Q: What does BEEF-vdW give for anatase titanium dioxide (I4$_1$/amd)?
A: The formation enthalpy is -3.04 eV per atom.
In experiments on it, the formation enthalpy is -224.6 kcal/mol (anatase, 298 K).

Q: What does G0W0 from r2SCAN+U give for wüstite (iron(II) oxide) (lattice parameters and atomic positions from r2SCAN+U)?
A: The calculated E$_{gap}$ is 1.91 eV.

Q: What does revPBE+D3 give for weissbergite (thallium antimony sulfide) (P$\bar{1}$) (remark: D3 may have made this false)?
A: The atomic volume is 27.8 Å^3/atom.
Experiment gives TlSbS2 (P-1) a volume of 26.66 Å³/atom (diffraction).

Task: estimate the r2SCAN result for cubic trivanadium silicide.
Answer: atomic volume 12.8 Å^3/atom
As measured, V3Si (Pm-3n) has a volume of 13.30 Å³/atom (diffraction).

Task: estimate the r2SCAN+rVV10 result for NaBrO3 (P213).
Answer: ε$_s$ 5.8
In the lab, it shows a static permittivity of 5.7 (298 K, constant stress, at 1 kHz).

Task: estimate the r2SCAN+D3 result for hcp Zn (P63/mmc).
Answer: B$_0$ 90 GPa
When Zn (P63/mmc) is measured, the bulk modulus is 59.8 GPa (300 K).

Q: What does r2SCAN+D4 give for Li2MoO4 (R-3)?
A: The atomic volume is 13.3 Å^3/atom.
As measured, it has a volume of 13.49 Å³/atom (150 K, diffraction).

Q: What does r2SCAN0 give for red bronze Mo$_3$KO$_9$ (C2/m)?
A: The magnetic moment per atom is 0.00 μB/atom.